DFT results

* MgZn2Te3, (100)-oriented film, film thickness ~11 Å, {110}-oriented with respect to the parent cubic axes, S in place of the outermost Te: PBEsol mean distance to the nearest neighbour 2.471 Å, height between the outermost atoms 8.265 Å, distance from a replaced site to the nearest atom of the rest of the film 2.296 Å
* hcp lutetium(11-20) surface, 8.6 Å slab: PBEsol work function 3.16 eV [measured: Lu (hcp, P63/mmc): work function 3.3 eV]
* orthorhombic MnP (manganese phosphide) (Pnma): PBEsol lattice constant a 5.144 Å, lattice constant b 3.073 Å, lattice constant c 5.797 Å, density 6.228 g/cm³, mean distance to the nearest neighbour 2.242 Å, shortest distance between two atoms 2.242 Å [measured: a = 5.26, b = 3.173, c = 5.916 Å (diffraction, on the paper's own axes), density 5.71 g/cm³]
* orthorhombic SnHfO4(100) surface (Cmmm), 13.5 Å slab: LDA ionization potential 7.80 eV
* trigonal Nb4RuAlC2 (P-3m1): r2SCAN density of states within about 0.4 eV of the Fermi level 0.475 states/eV per atom
* hexagonal WPb2(0001) surface (P6222), 5.1 Å slab: PET-OMAD-S (machine-learned potential) surface energy 0.57 J/m²
* monoclinic MoSeTe (Cm), point defect As_Te (site 4 of 4), 12.5% As-doped: rev-vdW-DF2 lattice constant a 27.42 Å, lattice constant b 3.411 Å, lattice constant c 5.895 Å, mean distance from the doped site to its 3 nearest neighbours 2.535 Å, change in volume per atom -2.300 %
* orthorhombic rhodium germanide(100) surface, 5.7 Å slab: PBE work function 4.74 eV
* GaAl2As3 (P3m1), neutral As vacancy (next to 4 Al), 24-atom cell, from the pure elements: PET-OMat-S (machine-learned potential) defect formation energy 3.66 eV
* TaP (P-6m2), under -1.2% of biaxial strain in the (0001) plane: r2SCAN density of states within about 0.4 eV of the Fermi level 0.153 states/eV per atom
* L12 PtAu3: PBEsol Drude plasma energy (mean over directions) 6.890 eV, resistivity times mean free path, ρλ (mean over directions) 9.534 10⁻¹⁶ Ω m²
* Nb2CAs MAX phase (P63/mmc), neutral As vacancy, 32-atom cell: r2SCAN mean outward shift of the defect site's first shell of neighbours 0.028 Å, largest shift of a host atom 0.041 Å